When ScCrH2 [Pmmm] (+2% uniaxial strain along [001], other dimensions held) is calculated with PBEsol, the calculated band gap E$_{g}$ is 0.00 eV.
We ran PET-MAD-S 1.6 (machine-learned potential) on SnSiGe$_{2}$ [No. 160] (-1.6% uniaxial deformation along [0001]) and found that its mean atomic volume is 24.8 Å^3/atom.
We ran PBEsol on InGa [No. 12] and found that its mass density is 6.914 g cm⁻³, its nearest-neighbor distance averaged over all atoms is 2.961 angstrom, its cell length a is 5.683 angstrom, its unit cell dimension b is 3.469 angstrom, its unit-cell parameter c is 4.799 angstrom and its ∠(a, c) of the conventional cell is 110.5 °.
When SiO2 [Pna21] (+1.6% uniaxial strain along [001], other dimensions held) is calculated with HSE06@PBE, the calculated direct gap E$_{g}$,dir is 7.486 eV. Experiment gives unstrained SiO2 (P42/mnm) an optical gap of 8.75 eV (single crystal, 290 K, optical absorption threshold).
When CrBiMoSb3 [Pm] (-1.2% uniaxial strain along [100]) is calculated with MACE-MPA-0 (machine-learned potential), the strain energy is 0.821 meV per atom and the uniaxial normal stress (compression negative) is -0.893 GPa.
When SnGeSi$_{2}$O$_{8}$ [No. 6] (biaxially strained by +1% in the (010) plane) is calculated with GW (G₀W₀@PBE), the calculated direct gap E$_{g}$,dir is 3.891 eV.
When a two-dimensional (2D) nanosheet of YNbSe$_{6}$ is calculated with r²SCAN (remark: doubtful), the work function φ is 5.75 eV.
We ran HSE06@PBE on SrAl$_{2}$ZrO$_{6}$ [No. 44] and found that its calculated direct gap E$_{g}$,dir is 5.467 eV.
We ran PBE on ScInN$_{2}$ [No. 12] (+0.8% uniaxial deformation along [001]) and found that its calculated direct gap E$_{g}$,dir is 1.244 eV.
We ran WC on ZnHgSeTe [No. 156] and found that its mean atomic volume is 28.3 Å^3/atom.
When TiIrO$_{3}$ [No. 148] is calculated with PBE, the mean atomic volume is 10.9 Å^3/atom.
When CdZnS2 [P-4m2] is calculated with HSE06, the calculated direct gap E$_{g}$,dir is 2.369 eV.
We ran PBEsol on In$_{2}$GaSb$_{3}$ [No. 156] and found that its mass density is 5.637 g cm⁻³, its nearest-neighbor distance averaged over all atoms is 2.735 angstrom, its cell length a is 4.516 angstrom, its unit-cell parameter c is 11.08 angstrom and its Sb-site bond length averaged over the 4 nearest neighbours is 2.769 angstrom.
When TaSb$_{2}$VO$_{10}$ [No. 38] (biaxially strained by +1.5% in the (010) plane) is calculated with PBEsol, the strain energy is 4.435 meV per atom and the direction-averaged in-plane stress σ$_{ip}$ (positive for tension) is 3.186 GPa.
When Al$_{3}$P$_{2}$As [No. 156] (at the lattice parameters of Ga$_{3}$P$_{2}$As) is calculated with HSE06@PBE, the calculated band gap E$_{g}$ is 2.04 eV.
When wurtzite LiBr (-1.5% uniaxial deformation along [1$\bar{1}$00]) is calculated with PBEsol, the mean atomic volume is 24.4 Å^3/atom. In experiments on unstrained LiBr (Fm-3m), the volume is 20.81 Å³/atom (diffraction).
We ran PBE+D3(BJ) on W3MoSe8 [Imm2] (-1.5% biaxial strain in the (010) plane) and found that its mean atomic volume is 19.4 Å^3/atom.
We ran r²SCAN on GaAlPSb [Pmm2] and found that its lowest optical-branch frequency at the BZ center (negative for an imaginary mode) is 83.42 cm^-1.
We ran rVV10 on a two-dimensional (2D) nanosheet of GeSb$_{2}$Se$_{2}$Te$_{2}$ (ε = +1.5% along the shortest lattice translation, zero transverse strain) (remark: doubtful) and found that its VBM depth below vacuum is 6.00 eV.
We ran PBEsol on NbW3Si8 [Cmmm] (+2% uniaxial strain along [010]) and found that its density of states within about 0.4 eV of the Fermi energy is 0.243 states/eV per atom, its strain energy is 7.355 meV per atom and its uniaxial normal stress (compression negative) is 8.699 GPa.
When Ge$_{2}$Y$_{2}$Te$_{5}$ [No. 164] is calculated with PET-OMat-S (machine-learned potential) (remark: doubtful: it includes the strain energy of another functional's geometry), the E$_{f}$ is -0.76 eV per atom.
When GeSi$_{2}$O$_{6}$ [No. 21] (+2% (100) biaxial strain, out-of-plane dimension fixed) is calculated with PBEsol (remark: doubtful), the direction-averaged hole mass m$_{h}$ (harmonic mean) is 2.904 mₑ.
When FeNi2O3 [P-3m1] is calculated with WC (remark: doubtful: it includes the strain energy of another functional's geometry), the E$_{f}$ is -0.58 eV per atom.
When InGa$_{2}$As$_{2}$Sb [No. 44] is calculated with PET-OMat-S (machine-learned potential), the lowest optical-branch frequency at the BZ center (negative for an imaginary mode) is 49.59 cm^-1.